Computed values

According to PET-OMat-S (machine-learned potential), ThAg2Rb2S4 (C2/m, #12) has a volume of 27 Å³/atom.
According to DFT-PBEsol, MgSrO2 (P3121, #152) (remark: without LO-TO splitting) has a top optical phonon of 640 cm-1.
According to DFT-PBEsol, IrRuSc2 (Cmmm, #65) (remark: doubtful: it relaxed to a cell whose proportions differ from the given one's by over 8%) has a volume of 16 Å³/atom.
At the DFT-PBEsol level, HfSb2 (P4/nmm, #129) (+6.75% shear strain between [110] and [001]) shows a density of states within about 0.2 eV of the Fermi level of 0.329 states/eV per atom, an energy relative to the unstrained cell of 9.779 meV/atom and a shear stress of 2.161 GPa.
At the DFT-r2SCAN level, PdRuYLa (F-43m, #216) shows a density of states within about 0.2 eV of the Fermi level of 0.559 states/eV per atom, a mean Fermi velocity of 3.910 10⁵ m/s, a Drude plasma energy (mean over directions) of 3.589 eV and a resistivity times mean free path, ρλ (mean over directions) of 16.12 10⁻¹⁶ Ω m².
According to DFT-PBEsol, RhLaCa2Sr (P4/mmm, #123) has a resistivity times mean free path, ρλ (in the basal plane) of 22.35 10⁻¹⁶ Ω m², a resistivity times mean free path, ρλ (along c) of 21.77 10⁻¹⁶ Ω m², a Poisson's ratio (Hill average) of 0.272, a longitudinal speed of sound in a polycrystal of 3.735 km/s, a transverse speed of sound in a polycrystal of 2.090 km/s and an elastic Debye temperature of 211.0 K.
According to HISS, Zn2Hg4Se5Te (P3m1) (+2% biaxial strain in the (10-10) plane) has a volume of 28 Å³/atom.
At the DFT-PBEsol level, Sn3ScLu2O6 (C2/m, #12) shows a bulk modulus of 118 GPa.
At the PET-MAD-S 1.6+D3(BJ) (machine-learned potential) level, BiZn3Ca3Sb2H3 (R3, #146) shows a transverse speed of sound in a polycrystal of 2.301 km/s and an elastic Debye temperature of 283.0 K.
According to rev-vdW-DF2, RhLi2Sb (F-43m, #216) has a calculated band gap of 0.0 eV.
At the DFT (LDA) level, InPd9Sb2 (P-3m1, #164) (+2.25% shear strain between [0001] and [1-100]) shows a density of states within about 0.4 eV of the Fermi level of 0.369 states/eV per atom, an energy relative to the unstrained cell of 1.358 meV/atom and a shear stress of 1.229 GPa.
According to DFT-r2SCAN, Ga3Pd2Sc3Si (P-62m, #189) (on the lattice of Sc3Pd2Al3Si) has a calculated band gap of 0.0 eV.
At the DFT-r2SCAN level, Ta2GeC (P63/mmc, #194) shows a density of 13.10 g/cm³, a mean distance to the nearest neighbour of 2.327 Å, a lattice constant a of 3.253 Å, a lattice constant c of 12.35 Å and a mean distance from the Ge site to its 12 nearest neighbours of 2.975 Å.
At the MACE-MPA-0 (machine-learned potential) level, AgScO (P4/nmm, #129) shows an energy of formation of -2.0 eV/atom.
At the PET-OMAD-S+D3(BJ) (machine-learned potential) level, Ga2CdSe4 (P-42m, #111) shows an energy of formation of -0.5 eV/atom.
At the DD-r2SCANH+SOC level, HfGa2ZnN4 (I-42m, #121) shows a calculated smallest direct gap of 4.288 eV.
At the rigid-ion Morse (force field) level, Sc2ZnO4 (R3m) shows a shear modulus (Hill average) of 55.18 GPa, a Young's modulus (Hill average) of 149.2 GPa, an elastic constant C11 of 276.8 GPa, an elastic constant C12 of 205.1 GPa, an elastic constant C13 of 91.10 GPa and an elastic constant C33 of 226.1 GPa.
According to DFT-r2SCAN, CaGeO3 perovskite (Pnma, #62) has a static permittivity of 18. As measured, CaGeO3 (Pnma) has a static permittivity of 25 (perovskite, approximate, decompressed high-pressure phase, infrared reflectivity).
According to DFT-r2SCAN, CaGa2Se4 (I422) has a static permittivity of 15.
At the DFT-PBEsol level, In2Al3PAs4 (I-4m2) shows a bulk modulus of 68 GPa.
According to DFT (LDA), KNaTl2Si2 (P4mm) has a volume of 26 Å³/atom.
According to DFT-HSE06, rock-salt GaN (Fm-3m) (-2% uniaxial strain along [001]) has a calculated band gap of 1.7 eV. Measurements on unstrained GaN (wurtzite, P63mc) find a band gap of 3.4 eV (at Γ).
According to DFT-r2SCAN, PbPdTi6 (Pm-3, #200) has an energy of formation of -0.2 eV/atom.
According to DD-PBE0+SOC, kesterite Cu2ZnGeS4 (I-4) (+1% biaxial strain in the (100) plane) has a calculated smallest direct gap of 1.640 eV. Experimentally, unstrained Cu2ZnGeS4 (kesterite, I-4) has a band gap of 1.85 eV (direct).
At the r2SCAN+rVV10 level, B33 NiTi (Cmcm) (-1% biaxial strain in the (001) plane) shows a calculated band gap of 0.0 eV. In experiments on unstrained NiTi (austenite, Pm-3m), the band gap is 0 eV (metallic, no gap).
According to r2SCAN+D3(BJ), VWS2Se2 (P3m1, #156) has a volume of 19 Å³/atom.
At the DFT-PBEsol level, Al4CaSrO8 (Pm, #6) (remark: doubtful) shows a hole mass (harmonic mean over directions) of 1.030 m_e.
According to MS0, TiHf2O6 (C2/m, #12) has an energy of mixing from HfO2 and TiO2 in the C2/m structure of 5.112 meV/atom.
At the MACE-MPA-0 (machine-learned potential) level, Ti3Zn2In (P4/mmm) shows an elastic constant C44 of 91.56 GPa, a Poisson's ratio (Hill average) of 0.299, a longitudinal speed of sound in a polycrystal of 5.178 km/s, a transverse speed of sound in a polycrystal of 2.775 km/s and an elastic Debye temperature of 360.5 K.
At the PET-OMat-S+D3(BJ) (machine-learned potential) level, CuZnAlSe3 (Cm) shows an energy of formation of -0.6 eV/atom.
At the mBEEF level, MgTe (R3m, #160) shows a volume of 34 Å³/atom. When MgTe (P63mc) is measured, the volume is 32.42 Å³/atom (diffraction).
According to DFT-HSE06, SnTlI3 (R-3, #148) has a calculated band gap of 2.5 eV.